Simulation summary

Q: What does B3LYP give for Cs$_2$CrO$_4$ (cesium chromium oxide) (Pnma, #62)?
A: The mean atomic volume is 23 A^3/atom.
When Cs2CrO4 (Pnma) is measured, the volume is 20.71 Å³/atom (diffraction).

Q: What does optB86b-vdW give for UAs$_2$ (uranium arsenide) (P4/nmm, #129)?
A: The E$_f$ is -0.7 eV/atom.
As measured, it has a formation enthalpy of -252 kJ/mol (298 K).

Task: estimate the optB86b-vdW result for spinel CoCr2O4 (Fd-3m).
Answer: E$_f$ -1.8 eV/atom
As measured, CoCr2O4 (Fd-3m) has a formation enthalpy of -1437.5 kJ/mol (298.15 K).

Task: estimate the optB86b-vdW result for rock-salt CsH (Fm-3m, #225).
Answer: E$_f$ -0.3 eV/atom
Measurements on CsH (Fm-3m) find a formation enthalpy of -49.3 kJ/mol, or -0.255 eV/atom.

Task: estimate the BLYP result for the Gd-Rh compound GdRh (Pm-3m, #221).
Answer: lattice parameter a 3.520 Å
In the lab, it shows a = 3.435 Å (diffraction).

Q: What does PBE+D3 give for Ba6SbB3S12 (P21/c)?
A: The lattice parameter a is 12.838 Å, the b lattice parameter is 20.983 Å, the unit cell dimension c is 8.314 Å and the unit cell parameter beta is 101.52 °.

Task: estimate the vdW-DF3-opt2 result for zinc-blende ZnS (F-43m, #216).
Answer: lattice parameter a 5.400 Å
In experiments on ZnS (F-43m), a = 5.41 Å (cubic (c-ZnS)).

Task: estimate the revPBE result for inverse spinel Fe$_3$O$_4$.
Answer: stiffness matrix element C33 218 GPa, stiffness matrix element C44 57.9 GPa and stiffness matrix element C66 57.9 GPa
When Fe3O4 (Fd-3m) is measured, the C44 is 98.7 GPa (magnetite, spinel, single crystal, 298 K).

Q: What does r2SCAN give for orthorhombic Ni$_4$B$_3$?
A: The E$_f$ is -0.3 eV/atom.
Experiment gives Ni4B3 (Pnma) a formation enthalpy of -179.1 kJ/mol (orthorhombic, 298 K).

Q: What does vdW-DF3-opt2 give for Si-I?
A: The P-wave velocity is 8.70 km s⁻¹, the speed of sound (shear) is 5.20 km s⁻¹ and the Debye temperature θ$_D$ is 626 K.
Measurements on it find a longitudinal speed of sound of 8.97 km/s, a transverse speed of sound of 5.35 km/s (298 K, isotropic average from elastic moduli) and a Debye temperature of 645 K (single crystal, 280 K).

Task: estimate the RPBE result for paraelectric SbSI (remark: it relaxed far from the starting structure).
Answer: high-frequency relative permittivity 4.80
In the lab, SbSI (phase not stated) shows an electronic permittivity of 10 (along c, 295 K).

Task: estimate the B3LYP result for K2EuSiSe5 (P21/c).
Answer: mean atomic volume 32 A^3/atom
Measurements on K2EuSiSe5 (P21/c) find a volume of 28.44 Å³/atom (171 K, diffraction).

Q: What does HISS give for rhombohedral BiI$_3$ (R-3, #148) (structure from r2SCAN with the rVV10 vdW correction)?
A: The calculated minimum direct band gap is 3.31 eV.
In the lab, it shows a smallest direct gap of 1.96 eV (single crystal, spectroscopic ellipsometry).

Task: estimate the rev-vdW-DF2 result for Re$_2$P (rhenium phosphide) (Pnma, #62).
Answer: effective isotropic shear modulus μ 187 GPa, E (polycrystalline average) 467 GPa, ν (polycrystalline) 0.245, stiffness matrix element C11 640 GPa, stiffness matrix element C12 207 GPa and stiffness matrix element C13 193 GPa

Task: estimate the rVV10 result for fluorite-type LaH$_2$.
Answer: total magnetic moment per atom 0.0 μ_B/atom

Q: What does PBEsol give for kotoite-type Ni$_3$(BO$_3$)$_2$ (r2SCAN+U relaxed structure) (remark: on the structure from r²SCAN+U, of the electrons alone, at long wavelengths)?
A: The optical index n is 2.70 and the birefringence magnitude is 0.189.

Task: estimate the HSE06+D3 result for HgF (mercury fluoride) (I4/mmm, #139).
Answer: calculated minimum direct band gap 3.78 eV

Task: estimate the r²SCAN+rVV10 result for ZnMn$_2$O$_4$ (zinc manganese oxide) (I4$_1$/amd, #141) (remark: without LO-TO splitting).
Answer: highest Γ-point phonon frequency 681 cm⁻¹
Measurements on it find a highest zone-centre phonon of 679 cm⁻¹ (tetragonal spinel, ceramic, 300 K, micro-Raman scattering).

Task: estimate the LDA result for Fe$_3$Si (iron silicide) (Fm-3m, #225).
Answer: total magnetic moment per atom 1.0 μ_B/atom
Experimentally, it has a saturation moment per atom of 1.15 μB (D0_3, polycrystal, 300 K, MPMS magnetometry).

Task: estimate the HSE06 result for Zn$_2$MoO$_4$(TeO$_3$) (P2$_1$, #4).
Answer: mean atomic volume 15 A^3/atom
In the lab, it shows a volume of 14.14 Å³/atom (293 K, diffraction).

Task: estimate the HSE06 result for Y$_2$Fe$_{14}$B (yttrium iron boride) (P4$_2$/mnm, #136).
Answer: site-resolved spin magnetic moment of Y 0.51 μ_B, site-resolved spin magnetic moment of Fe 3.17 μ_B and site-resolved spin magnetic moment of B 0.33 μ_B
In experiments on it, the ordered moment is 1.95 μB (for Fe, 4c site, neutron diffraction).

Task: estimate the r²SCAN-L result for β-NbPt$_3$.
Answer: E$_f$ -0.7 eV/atom

Q: What does r²SCAN+D4 give for monoclinic CuO (C2/c) (remark: the highest polar mode's)?
A: The TO phonon frequency at Γ is 540 cm⁻¹.

Q: What does r2SCAN give for Eu3Sb4S9 (Pnma)?
A: The mean atomic volume is 25 A^3/atom.
As measured, Eu3Sb4S9 (Pnma) has a volume of 24.77 Å³/atom (diffraction).